DFT results

formula, space group, theory, bulk modulus [GPa], measured
C4Hf8N, R-3m, DFT-r2SCAN, 168, -
Cr8F48Mo7W, R-3, r2SCAN+U, 32, -
NiSi3Y, Cmmm, DFT-r2SCAN, 128, -
hafnium oxysulfide, P4/nmm, DFT-r2SCAN, 187, -
TaW5, Cmmm, DFT-r2SCAN, 301, -
Mg2CdZnS4, I-42m, DFT-r2SCAN, 64, -
AlPt2Sc, Fm-3m, DFT-r2SCAN, 169, -
AlB2-type manganese diboride, P6/mmm, DFT-r2SCAN, 196, "bulk modulus = 169.9 GPa (powder, X-ray diffraction in a diamond anvil cell)"
Rb2Se5Ti2, C2/m, r2SCAN+rVV10, 23, -
Ga3PtY2, Cm, DFT-r2SCAN, 98, -
NbTa6W3, P21/m, DFT-r2SCAN, 228, -
Zn3N4Se, Pmn21, DFT-r2SCAN, 161, -
strontium metagermanate, P21/c, DFT-r2SCAN, 74, SrGeO3 (Pm-3m): bulk modulus = 194 GPa (powder X-ray diffraction in a diamond anvil cell)
Ba2MoO4, I4/mmm, DFT-r2SCAN, 125, -
Ni2O4Sn, Fd-3m, r2SCAN+U, 185, -
Ag8In8OTe15, C2, DFT-r2SCAN, 40, -
SrCu2GeSe4, Ama2, DFT-r2SCAN, 47, -
Ca3Hf4O12Sr, Pm, r2SCAN+rVV10, 172, -
Ca3HfO9Si2, P21/c, DFT-r2SCAN, 115, -
HfReTa, Imma, DFT-r2SCAN, 219, -
InMo6S4Se4, P1, DFT-r2SCAN, 63, -
CuEuH3, Pm-3m, DFT-r2SCAN, 80, -
Ni16Si7Ti6, Fm-3m, DFT-PBEsol, 215, -
AgInS4Si, I-4, DFT-r2SCAN, 38, -
CTaV2, Cmcm, DFT-r2SCAN, 270, -
Ag2SeSnTe2, Cmc21, r2SCAN+rVV10, 45, -
HfRhGa, P-62m, DFT-r2SCAN, 158, -
CuHg2InS4, I-4, DFT-r2SCAN, 66, -
Rh2SiY, P63/mmc, r2SCAN+rVV10, 173, -
CaO3Sb, P21/c, DFT-r2SCAN, 141, -
barium fluosilicate, F-43m, DFT-r2SCAN, 34, -
Ga5PdTm, P4/mmm, DFT-r2SCAN, 89, -